Computed values

cadmium chloride (CdCl2) [R-3m, No. 166] / HSE03 / computed smallest direct gap 4.763 eV [lab value: band gap 6.4 eV (single crystal, near-normal-incidence reflectance)]
Ni4SnO8 [R-3m, No. 166] / r²SCAN / net moment 0.31 μB per atom
MoRu2Co [P-6m2] / PBEsol / volume 13.2 Å³ per atom
NaLaHf2O6 [P4/mmm, No. 123] / PBEsol / computed band gap 3.62 eV